Q: What does DFT-PBE give for KScZr2O6 (space group Amm2)?
A: The computed E_gap is 3.39 eV.

Task: estimate the LAK result for an atomically thin sheet of ordered Hf0.5Zr0.5S2 (under an in-plane biaxial strain of +0.75%).
Answer: computed E_gap 1.79 eV

Task: estimate the DFT-PBEsol result for Y2InGaO6 (space group P-6m2).
Answer: computed E_gap 2.30 eV

Q: What does HSEsol give for c-BN (-0.8% equibiaxial strain in (001))?
A: The computed E_gap is 5.59 eV.
Experimentally, unstrained BN (zincblende, F-43m) has a band gap of 6.36 eV (298 K).

Q: What does HSE03 give for ordered Sn0.5Ge0.5 (space group P3m1) (remark: doubtful: the step to a band edge, which was taken from another method's bands, may not hold here)?
A: The computed E_gap is 0.00 eV.

Q: What does MS2 give for orthorhombic IrSi?
A: The computed E_gap is 0.00 eV.

Task: estimate the GW (G0W0 from PBEsol) result for Li3Sb (space group Fm-3m) (+2.4% equibiaxial strain in (111)).
Answer: computed E_gap 1.21 eV
In the lab, unstrained Li3Sb (β, Fm-3m) shows a band gap of 1.25 eV.

Task: estimate the DFT (LDA) result for rock-salt AgCl (space group Fm-3m) (+0.75% uniaxial strain along [110]).
Answer: computed E_gap 0.60 eV
In the lab, unstrained AgCl (Fm-3m) shows a band gap of 3.0 eV.

Task: estimate the PBEsol+D3(BJ) result for ordered Cd0.75Zn0.25Te (space group P-43m).
Answer: computed E_gap 0.88 eV

Task: estimate the WC result for Mg4PbSiO8 (space group F-43m).
Answer: computed E_gap 1.73 eV

Q: What does rVV10 give for BiTeBr (space group P63mc)?
A: The computed E_gap is 0.93 eV.
Measurements on BiTeBr (P3m1) find an optical gap of 0.55 eV (E parallel to c).

Q: What does GW (G0W0 from PBEsol) give for Na2TaNbO6 (space group R-3) (uniaxial strain ∥ [0001]: -3%)?
A: The computed E_gap is 3.52 eV.

Q: What does DFT (LDA) give for MgZnO2 (space group R3m) (at 6 GPa)?
A: The computed E_gap is 1.85 eV.
Experiment gives MgZnO2 (alloy, P63mc) a band gap of 4.5 eV (film).

Task: estimate the PBE0@PBE result for Li4SiO4 (space group Cmcm).
Answer: computed E_gap 8.01 eV

Task: estimate the PBE+D3(BJ) result for TaW3S7Se (space group P3m1).
Answer: computed E_gap 0.00 eV

Q: What does HSE06+D3(BJ) give for SnS2 (space group I-42d)?
A: The computed E_gap is 2.65 eV.
As measured, SnS2 (2H) has a band gap of 2.18 eV.